body-centered cubic tantalum (110) surface, 4.7-Å-thick slab; LDA; vacuum work function: 4.81 eV [experiment: work function 4.73 eV (bcc, single crystal, (110) face)]
InGaAl2N4 (space group P-42m), Hg atom occupying an Al lattice site (Hg_Al), substitution level 1/8; PBEsol; substitutional energy: 6.22 eV
SnSiGe2 (11-20) surface (space group R3m), H-terminated 4.1 Å slab; PBEsol; E_vac − E_CBM: 3.12 eV
CdTiBr6, atomically thin sheet; HSE03; calculated bandgap energy: 2.42 eV
Al2NP (11-20) surface (space group P3m1), 5.2-Å-thick slab; PBEsol; E_vac − E_CBM: 4.06 eV
NiCuAl2 (space group P4/mmm); PET-OMat-S (machine-learned potential); elastic stiffness constant C44: 100.3 GPa
MgCdZn2O4 (space group P3m1); MACE-MPA-0 (machine-learned potential); average volume per atom: 13.4 Å³/atom
Al5P2As3 (100) surface (space group I-4m2), 7.9-Å-thick slab; SCAN; calculated lowest direct bandgap: 1.973 eV
KRbAu2 (space group Fm-3m), Ba substituting for Rb, 12.5% Ba; r2SCAN; unit cell dimension a: 8.023 Å; average of the 8 shortest interatomic distances from the doping site: 3.298 Å; change in average atomic volume: -0.490 %
Cd2ZnS2Se (space group I-4m2), (100) surface, 8.1 Å film; r2SCAN; surface energy: 0.41 J m⁻²
wurtzite zinc sulfide (11-20) surface (space group P63mc), 5.7-Å-thick slab; HSE06@PBE; calculated lowest direct bandgap: 3.983 eV [experiment: bulk ZnS (2H, P63mc): band gap 3.91 eV (2 K, gap at Gamma)]
BaCu (10-10) surface (space group P63/mmc), 11.6-Å-thick slab; PBE; vacuum work function: 2.66 eV [experiment: BaCu (P63/mmc): work function 2.5 eV]
AlIn2P2As (space group I-4m2), Ge atom occupying an As lattice site (Ge_As), substitution level 1/5; LDA; calculated largest Eg near the Fermi energy: 0.796 eV; calculated energy of the lowest unoccupied state relative to the highest occupied state: 0.000 eV
Ba2OI2 (space group Ibam); HSEsol; calculated largest Eg near the Fermi energy: 3.817 eV; calculated energy of the lowest unoccupied state relative to the highest occupied state: 3.817 eV
ZnSnO2 (space group Pm), N atom occupying an O lattice site (N_O) (3-fold site), N doping level: 6.25%; PBE; total magnetic moment per cell: 0.999 μ_B; largest on-site spin moment: 0.180 μ_B
PtSeTe (10-10) surface (space group P-3m1), 13.6-Å-thick slab; r2SCAN (remark: doubtful: it includes the strain energy of another functional's geometry); surface energy: 0.61 J m⁻²
ScInN2 (11-20) surface (space group R-3m), 9.8-Å-thick slab; PBE; E_vac − E_VBM: 4.01 eV
GeFe2O4 (space group Fd-3m); PBEsol; formation enthalpy: -1.33 eV per atom
ZrTiN2 (space group Pmmn); RPBE; density of states N(E) averaged over approximately EF ± 0.2 eV: 0.380 states/eV per atom
Bi2Sb2Se3Te3 (space group Cm), atomically thin sheet, 2L; r2SCAN+D3(BJ) (remark: doubtful); E_vac − E_CBM: 5.17 eV
niobium disulfide, neutral S vacancy (V_S) in a sheet, sulfur-rich, 36 atoms/cell; SevenNet-0 (machine-learned potential); E_form: 2.10 eV
NiO8ICl (space group R3), sheet, 2 layers; r2SCAN (remark: doubtful); E_vac − E_CBM: 6.82 eV
InSbTe3, sheet; RPBE (remark: doubtful); E_vac − E_VBM: 4.70 eV
Pb4S3Se (10-10) surface (space group R-3m), 6.2-Å-thick slab; HSE06; calculated lowest direct bandgap: 0.869 eV